DFT results

| compound | symmetry | system | functional | atomic volume [A^3/atom] | expt. |
|---|---|---|---|---|---|
| ScNi2Si2 | I4/mmm | - | SCAN | 13.6 | - |
| tetragonal SnIn2Te | I-42d | - | TPSSh | 36.9 | - |
| orthorhombic yttrium indate | - | - | r2SCAN+D3(BJ) | 12.8 | YInO3 (P63cm): volume 13.86 Å³/atom (diffraction) |
| rhombohedral ScCdSbTe | R3m | - | PET-OMat-S (machine-learned potential) | 36.3 | - |
| CsSbS2 | R-3m | - | DFT (PBEsol) | 28.3 | CsSbS2 (P21/c): volume 32.64 Å³/atom (diffraction) |
| gray As | R-3m | -3% uniaxial strain along [11-20] | rVV10 | 24.0 | unstrained As (R-3m): volume 21.52 Å³/atom (299 K, diffraction) |
| orthorhombic IrTi | Cmmm | - | DFT (r2SCAN) | 14.8 | IrTi (P4/mmm): volume 15.21 Å³/atom (diffraction) |
| rhombohedral Ga2In5Sb3As4 | R3m | - | CHGNet 0.3.0 (machine-learned potential) | 30.4 | - |
| triclinic MoNbW8 | P-1 | - | DFT (PBEsol) | 15.8 | - |
| hexagonal TaLiO2 | P6_3/mmc | - | DFT (PBEsol) | 9.4 | - |
| orthorhombic PtCuMo4Nb2 | Pmmm | - | PET-OMat-S (machine-learned potential) | 15.9 | - |
| hexagonal ordered Si0.5Sn0.5 | P-6m2 | - | hybrid DFT (HSE06) | 27.0 | - |
| monoclinic HfCaSb2 | Cm | - | SG4 | 27.2 | - |
| BaSr3Ni4Si4 | I4mm | - | MACE-MPA-0 (machine-learned potential) | 23.6 | - |
| Mg5ZnO6 | P-6m2 | -1% biaxial strain in the (11-20) plane | DFT (PBEsol) | 11.0 | - |
| orthorhombic germanium carbide | Imm2 | - | HSE03 | 12.1 | - |
| cubic Ir7Ru | Fm-3m | - | hybrid DFT (HSE06) | 13.9 | - |
| tetragonal Cu2LiSbS4 | I-42m | - | DFT (r2SCAN) | 20.1 | - |
| α-trisilicon tetranitride | - | - | DFT (PBEsol) | 10.5 | volume 10.49 Å³/atom (diffraction) |
| trigonal Ga4InBSb6 | P3m1 | - | r2SCAN+D3(BJ) | 27.6 | - |
| orthorhombic B4NAs3 | Pmm2 | - | SOGGA | 11.4 | - |
| tetragonal CuLa2LiO2S2 | P-4m2 | - | rMS-RPBEl | 17.3 | - |
| monoclinic La3P2S | C2/m | - | BEEF-vdW | 27.2 | - |
| tetragonal Ru2SrGeAs | I4mm | - | DFT (r2SCAN) | 19.2 | - |